Simulation summary

monoclinic RuCo2 [C2/m]
functional: DFT (PBE)
magnetization M: 0.93 μB per atom

Sn3S5Se [P3m1], -1.5% biaxial strain in the (0001) plane
functional: PET-OMAD-S+D3(BJ) (machine-learned potential)
average volume per atom: 21.1 Å^3/atom

monoclinic ZrSi2N4 [Pm], -2.4% uniaxial deformation along [010]
functional: DFT (PBE)
distance from Zr to its farthest first-shell neighbor: 2.125 Å
mean lateral strain ε_lat: 0.449 %

rhombohedral CsGeCl3 [R3m], +0.75% uniaxial deformation along [1-100]
functional: DFT (PBE)
average volume per atom: 33.7 Å^3/atom

Pb2BiNbO6 [P4/mmm]
functional: SevenNet-l3i5 (machine-learned potential)
remark: without LO-TO splitting
top zone-centre optical mode: 638 cm-1

A-site-ordered perovskite BaLaCo2O6 [P4/mmm]
functional: r2SCAN meta-GGA
calculated band-gap energy: 0.00 eV

AgCu [P3m1], -0.75% biaxial strain in the (11-20) plane
functional: DFT (PBEsol)
calculated band-gap energy: 0.00 eV

PdBi [P63/mmc]
functional: r2SCAN meta-GGA
average volume per atom: 22.7 Å^3/atom
lab value: volume 22.04 Å³/atom (diffraction)

hexagonal YAgO2 [P-6m2], initial space group P-6m2
functional: MACE-MPA-0 (machine-learned potential)
elastic stiffness constant C44: 28.18 GPa
isotropic Poisson ratio (VRH): 0.417

chalcopyrite CuAlS2 [I-42d]
functional: DFT (PBE)
calculated lowest direct bandgap: 1.674 eV
lab value: band gap 3.5 eV (optical absorption and thermoreflectance)

monoclinic Se3Cl2 [P2_1/c], -2.4% uniaxial deformation along [100]
functional: PBE+D3(BJ)
average volume per atom: 25.4 Å^3/atom

tetragonal NaLaZr2O6 [I-42m]
functional: HSE06@PBE
calculated band-gap energy: 5.66 eV

SnPt3S2Se6, sheet, +0.8% uniaxial strain along a shortest lattice vector
functional: DFT (PBE)
a: 3.758 Å
b: 12.85 Å
average nearest-neighbor distance: 2.492 Å
thickness t measured between outermost atomic centres: 3.099 Å
shortest bond length from Se to its first coordination sphere: 2.525 Å
distance from Se to its farthest first-shell neighbor: 2.727 Å

GaTe, sheet, +6% uniaxial strain in its plane, at right angles to a shortest lattice vector, other dimensions held
functional: WC
calculated lowest direct bandgap: 1.082 eV

cubic KTaO3 [Pm-3m], -3% uniaxial deformation along [111]
functional: GW (G0W0 from PBE)
calculated lowest direct bandgap: 3.873 eV
lab value: unstrained KTaO3 (Pm-3m): smallest direct gap 4.35 eV (single crystal, spectroscopic ellipsometry)

rhombohedral Sc3GaO6 [R3], -3% equibiaxial strain in (11-20)
functional: r2SCAN meta-GGA
electron effective mass: 1.93 m_e